First-principles data

Q: What does HSE12 give for orthorhombic Ag3PS4 [No. 31]?
A: The calculated largest gap near E_F is 2.595 eV and the calculated electronic gap between occupied and empty levels is 2.595 eV.
Measurements on it find an optical gap of 2.43 eV (at room temperature, by diffuse reflectance).

Q: What does HSE06+D3(BJ) give for a neutral vacancy on the oxygen sublattice (site 3 of 4) in orthorhombic HBiSe2O6 [No. 36] (60-atom host supercell)?
A: The calculated largest gap near E_F is 3.331 eV and the calculated electronic gap between occupied and empty levels is 3.331 eV.